Computed values

DFT-PBE gives YVO3 (space group Imma) (+1% uniaxial deformation along [010]) a total magnetic moment per atom of 0.40 Bohr magnetons per atom.
DFT-PBE gives CoAgSnSb (space group Pmn2_1) a total magnetic moment per atom of 0.16 Bohr magnetons per atom.
DFT-PBEsol predicts that Mn2FePtZn4 (space group Pmmm) (-1% uniaxial deformation along [100]) has a total magnetic moment per atom of 1.04 Bohr magnetons per atom.
DFT (LDA) predicts that LuTiAl2O6 (space group P4/mmm) (at 6 GPa) has a total magnetic moment per atom of 0.10 Bohr magnetons per atom.
DFT-r2SCAN predicts that AlInMnNi (space group P4/mmm) has a total magnetic moment per atom of 0.79 Bohr magnetons per atom.
PBE+U predicts that K2Mn3HfF12 (space group R-3m) has a total magnetic moment per atom of 0.28 Bohr magnetons per atom.
DFT-PBEsol predicts that H12CrN4Cl2I (space group C2/m) has a total magnetic moment per atom of 0.15 Bohr magnetons per atom.
DFT (LDA) predicts that L10 NiFe (space group P4/mmm) (+3% uniaxial strain along [001]) has a total magnetic moment per atom of 1.42 Bohr magnetons per atom. In experiments on unstrained NiFe (alloy, Fm-3m), the saturation moment per atom is 1.64 μB (magnetic induction).
DFT-PBE gives Co2Pd (space group P-3m1) (-0.75% uniaxial deformation along [0001]) a total magnetic moment per atom of 1.26 Bohr magnetons per atom.
DFT-PBEsol gives Cr3Fe3Ge2 (space group Amm2) (+4.5% shear deformation between [100] and [010]) a total magnetic moment per atom of 0.77 Bohr magnetons per atom.
LAK gives PtPdNi2 (space group C2/m) a total magnetic moment per atom of 0.59 Bohr magnetons per atom.
DFT (LDA) gives MnFePtNi (space group Cmmm) (remark: doubtful) a total magnetic moment per atom of 0.82 Bohr magnetons per atom.
DFT-PBE predicts that Ti3Co5B2 (space group P4/mbm) has a total magnetic moment per atom of 0.00 Bohr magnetons per atom.
DFT (LDA) predicts that MnCoNi4Al4 (space group P4mm) (biaxial ε_∥ = +1%, (001) plane) has a total magnetic moment per atom of 0.43 Bohr magnetons per atom.
DFT-PBEsol predicts that ReCl6 (space group R-3) (P = 2 GPa) has a total magnetic moment per atom of 0.14 Bohr magnetons per atom.
DFT-PBEsol gives EuMnBi2 (space group P4/nmm) (in the unit cell of CaMnBi2) a total magnetic moment per atom of 1.72 Bohr magnetons per atom.